* anti-CdI2-type Ta2C, under 3 GPa: r2SCAN volume 13.7 Å^3/atom [expt.: Ta2C (P-3m1) at ambient pressure: volume = 13.77 Å³/atom (293 K, diffraction)]
* Ni3Pb intermetallic [Pm-3m]: PET-OMAD-S (machine-learned potential) volume 13.2 Å^3/atom
* Ti2Ag intermetallic [I4/mmm], (001)-plane biaxial strain: +3%: PBE volume 17.6 Å^3/atom
* beta-Sn, (001)-plane biaxial strain: +4.5%: PBE volume 30.2 Å^3/atom [expt.: unstrained Sn (I41/amd): volume = 27.06 Å³/atom (298 K, diffraction)]
* WHfC2 (tungsten hafnium carbide) [P-6m2]: WC volume 13.0 Å^3/atom
* D022 TiAl3: PBEsol volume 15.6 Å^3/atom
* ZrTaC2 (zirconium tantalum carbide) [P4/mmm]: PBE volume 11.9 Å^3/atom
* Mg3PbSe4 (magnesium lead selenide) [Pm-3m]: PET-OMat-S (machine-learned potential) volume 23.8 Å^3/atom
* NbN (niobium nitride) [P-62m]: PBEsol volume 11.2 Å^3/atom [expt.: NbN (Fm-3m): volume = 10.57 Å³/atom (diffraction)]
* ZnAl2O4 spinel [Fd-3m], +1.6% uniaxial strain along [001]: PET-OMat-S (machine-learned potential) volume 9.8 Å^3/atom [expt.: unstrained ZnAl2O4 (Fd-3m): volume = 9.46 Å³/atom (diffraction)]
* body-centered cubic Li, (001)-plane biaxial strain: -0.8%: PET-OMAD-S (machine-learned potential) volume 20.2 Å^3/atom [expt.: unstrained Li (Im-3m): volume = 21.63 Å³/atom (293 K, diffraction)]
* fluorite-type PtGa2: PBEsol volume 17.3 Å^3/atom [expt.: volume = 17.21 Å³/atom (diffraction)]
* KAs4O6I [P6/mmm]: PET-OMAD-S (machine-learned potential) volume 18.8 Å^3/atom [expt.: volume = 18.35 Å³/atom (diffraction)]
* Mg2Si (magnesium silicide) [Fm-3m]: r2SCAN volume 21.1 Å^3/atom [expt.: volume = 21.22 Å³/atom (diffraction)]
* GaAlN2 (gallium aluminum nitride) [P4/mmm], (001)-plane biaxial strain: +1.2%: PBEsol volume 9.0 Å^3/atom
* B2NP [I-42d], (110)-plane biaxial strain: +0.5%: GFN1-xTB (tight binding) volume 8.7 Å^3/atom
* Sc2BSi2 [I4/mmm]: PBEsol volume 17.4 Å^3/atom
* ZnTe [F-43m]: optB86b-vdW volume 28.7 Å^3/atom [expt.: volume = 28.08 Å³/atom (diffraction)]
* SnSi3 [P3m1], -1.6% biaxial strain in the (0001) plane: GFN1-xTB (tight binding) volume 23.6 Å^3/atom
* CuAu-ordered InGaP2: PBE volume 23.7 Å^3/atom
* Ga3AlSb4 (gallium aluminum antimonide) [P-43m]: LDA volume 27.8 Å^3/atom
* gray antimony (Sb), (0001)-plane biaxial strain: +1%: optB88-vdW volume 32.4 Å^3/atom [expt.: unstrained Sb (R-3m): volume = 30.14 Å³/atom (diffraction)]
* Ga [Cmce]: PBE volume 20.5 Å^3/atom [expt.: volume = 19.59 Å³/atom (diffraction)]
* GaAlP2 (gallium aluminum phosphide) [P-4m2], (001)-plane biaxial strain: -2%: SevenNet-0 (machine-learned potential) volume 20.5 Å^3/atom